Computed values

When GaIrFeTi [F-43m, no. 216] is calculated with r²SCAN+rVV10, the V/N is 13.2 Å3/atom.
When V7Ba8O22 [C2/m, no. 12] is calculated with r²SCAN+U, the calculated band gap is 0.57 eV.
We ran r²SCAN on CuNiAs2 [P-3m1, no. 164] and found that its V/N is 15.0 Å3/atom.
When Na2LiAl2P3O12 [I4_1/acd, no. 142] is calculated with HSE06, the calculated direct gap Eg^dir is 7.75 eV.
We ran HSE06 on ceria (CeO2) and found that its calculated direct gap Eg^dir is 3.67 eV. Experimentally, CeO2 (Fm-3m) has a smallest direct gap of 3.37 eV (fluorite, powder, diffuse reflectance).
We ran r²SCAN+rVV10 on KCa2Zn2C6Cl [P3m1] and found that its V/N is 16.7 Å3/atom.
When BiRhO3 [Cmcm] (gap: HSE06, wavelength: 589, thickness: 500) is calculated with r²SCAN with independent particles and HSE06's gap, the difference in optical absorption threshold between polarizations is 0.09 eV, the linear absorption coefficient at a wavelength of 589 nm is 0.00 per μm, the photovoltaic efficiency limit for an absorber thickness of 500 nm is 13.4 % and the high-frequency dielectric constant ε∞ in the independent-particle approximation is 8.29.
We ran r²SCAN+rVV10 on Nb21Ti2S43 [R3, no. 146] and found that its volumetric mass density is 4.41 g cm⁻³, its E_compound − E_competing phases is 27 meV per atom, its cohesive energy Ec is 5.58 eV/atom and its DOS at the Fermi level is 0.42 per eV per atom.
We ran r²SCAN+rVV10 on a (001)-oriented Sc5Se6S2 surface [Immm, no. 71] and found that its surface energy σ is 0.52 J m⁻².
When Li6O2Te [Pnma, no. 62] is calculated with r²SCAN, the G is 36 GPa and the Young's modulus is 87 GPa.
When a (021)-oriented HgCu2SiO4 surface [Pmn2_1, no. 31] is calculated with r²SCAN (remark: perhaps lowered by a distortion), the surface energy σ is 0.41 J m⁻².
When a (001)-oriented TiSiS surface [P4/nmm, no. 129] (slab: large) is calculated with BEEF-vdW, on RPBE's structures, the CO adsorption energy (BEEF-vdW) is -0.27 eV.
We ran HISS on LiCaYMg3N4 [P3m1] and found that its band gap calculated with HISS is 3.75 eV and its calculated HISS minimum direct gap minus fundamental gap is 0.51 eV.
When Ta7BiAgK7O24 [R3m, no. 160] is calculated with r²SCANh, the ΔEf is -2.63 eV/atom.
When the point defect H_{i} in AlZnSbTe [R3m, no. 160] is calculated with the study of a defect (r²SCAN, against HSE06's band edges), the defect formation energy E_f (EF at midgap, most favorable chemical potentials) is 1.86 eV.
When BeTe [P4_2/mnm, no. 136] is calculated with r²SCAN+rVV10, the volumetric mass density is 4.83 g cm⁻³, the E_compound − E_competing phases is 77 meV per atom and the cohesive energy Ec is 3.58 eV/atom. In the lab, BeTe (F-43m) shows a cohesive energy of 661 kJ/mol (heats of formation). In the lab, BeTe (zincblende, F-43m) shows a density of 5.09 g/cm³ (calculated density).